DFT results

Cu2ZnSiS4 (space group Pmn21), +0.75% uniaxial strain along [001] | PBEsol+D3(BJ) | theoretical VBM–CBM gap: 1.3 eV [experiment: unstrained Cu2ZnSiS4 (orthorhombic, wurtzite-derived, Pmn21): band gap 3.25 eV]
KGeO6I (space group P312), +1.2% uniaxial strain along [1-100] | r2SCAN+D3(BJ) | theoretical VBM–CBM gap: 3.4 eV
C40 chromium disilicide, -3% biaxial strain parallel to (0001), zero out-of-plane strain | GGA-PBEsol | theoretical VBM–CBM gap: 0.4 eV [experiment: unstrained CrSi2 (hexagonal C40, P6222): band gap 0.4 eV (quoted from earlier experiments)]
AgCd₂AlTe₄ (space group I4̄2m), at p = 3 GPa | HSE | theoretical VBM–CBM gap: 2.0 eV
Ag₂GaAlSe₄ (space group I4̄2m) | HSE | theoretical VBM–CBM gap: 1.3 eV
In₂Al₂SbAs₃ (space group P4̄m2), uniaxial strain ε = -1.5% along [001] | r²SCAN | theoretical VBM–CBM gap: 0.8 eV
Sn2Si3Ge5 (space group R3m) | r2SCANh | theoretical VBM–CBM gap: 0.5 eV
YTl2BiSeS3 (space group Pm) | HSE | theoretical VBM–CBM gap: 1.3 eV
AuCu₂Sn (space group I4̄m2) | HISS+SOC | theoretical VBM–CBM gap: 0.0 eV
Bi₂S₂BrI (space group Pmm2), in the unit cell of Lu₂S₂BrI | HSE06+D3 | theoretical VBM–CBM gap: 2.2 eV
LuNiGa (space group P6̄m2) | HSE | theoretical VBM–CBM gap: 0.0 eV
AgZn₂ (space group P3̄m1), in the unit cell of PtZn₂ | HSE | theoretical VBM–CBM gap: 0.0 eV